| crystal | space group | case | method | cell volume per atom [A^3/atom] | experiment |
|---|---|---|---|---|---|
| ordered MgS₀.₅Te₀.₅ | P3m1 | -2% [0001] uniaxial strain | sX-LDA | 26.0 | - |
| half-Heusler TiNiSi | - | - | GGA-PBEsol | 14.0 | TiNiSi (Pnma): volume 13.19 Å³/atom (diffraction) |
| galena (PbS) | Fm3̄m | ε_biax = +2% in the (111) plane | GGA-PBEsol | 26.1 | unstrained PbS (Fm-3m): volume 26.15 Å³/atom (diffraction) |
| fcc Ca | Fm3̄m | - | LDA | 38.0 | volume 43.34 Å³/atom (diffraction) |